Computed values

thorium monoantimonide, (001)-cut slab, ~13 Å thick, outermost Sb replaced by Sn / rev-vdW-DF2 / work function Φ: 4.11 eV
LiAuO (space group I4/mmm, no. 139), (100) surface, 13.8 Å thick film / r²SCAN+SOC / work function Φ: 6.01 eV
1T-tantalum disulfide (space group P-3m1, no. 164), 2D form, layer count 3 / optB88-vdW / work function Φ: 5.26 eV [expt.: TaS2 (P-3m1): work function = 5.2 eV]
TiTa2N3 (space group I4/mmm), (001) surface, 6.5 Å film / DFT-r2SCAN (remark: doubtful) / work function Φ: 3.01 eV
HfTiSi2, (100)-cut slab, slab thickness of about 7 Å, indexed in the ordered cell, Ti atoms nearest the surface replaced with Nb / HSE03 (remark: doubtful: this k-mesh is coarse for a metal) / work function Φ: 3.86 eV
ZrTaC2 (space group P4/mmm, no. 123), (110) surface, 9.1 Å thick film / DFT-r2SCAN / work function Φ: 3.41 eV
AgCu2Sn (space group P21/m), (100) surface, 10.0 Å film / PBE+D3(BJ) / work function Φ: 4.29 eV
TiZrNTe2 (space group R3m, no. 160), 2D form, 1-layer / optB88-vdW (remark: doubtful) / work function Φ: 3.92 eV